DFT results

According to revTPSS, copper iron selenide (P-42m) (remark: in its own antiferromagnetic order) has a net moment of 0.00 μB per atom.

At the r2SCAN level, In5CoCe (P4/mmm) (remark: in its own antiferromagnetic order) shows a net moment of 0.00 μB per atom.

According to r²SCAN+D4, TlCr5Se8 (C2/m) has a net moment of 1.07 μB per atom.

At the LAK level, Heusler Mn2VAl (Fm-3m) shows a net moment of 1.10 μB per atom. Measurements on it find a saturation moment per atom of 0.475 μB (4.2 K, magnetisation).

At the vdW-DF-cx level, rock-salt manganese sulfide (remark: in its own antiferromagnetic order) shows a net moment of 0.00 μB per atom.

According to optB88-vdW, cubic perovskite KMnF3 (Pm-3m) (remark: in its own antiferromagnetic order) has a net moment of 0.00 μB per atom.

According to r2SCAN, Eu3In2P4 (Pnnm) has a net moment of 2.33 μB per atom.

According to BLYP, europium hexaboride (Pm-3m) has a net moment of 0.98 μB per atom. In the lab, it shows a saturation moment per atom of 1 μB (cubic hexaboride).

At the SCAN level, Au2V (Cmcm) (remark: in its own antiferromagnetic order) shows a net moment of 0.00 μB per atom.

According to revPBE, cerium monosilicide (Pnma) has a net moment of 0.47 μB per atom. When it is measured, the saturation moment per atom is 0.875 μB (orthorhombic FeB-type, single crystal).

According to HSEsol, CoGa2O4 (Imma) (remark: in its own antiferromagnetic order) has a net moment of 0.00 μB per atom.

At the PBE+D3 level, Ti5Ge3 (P63/mcm) shows a net moment of 0.00 μB per atom.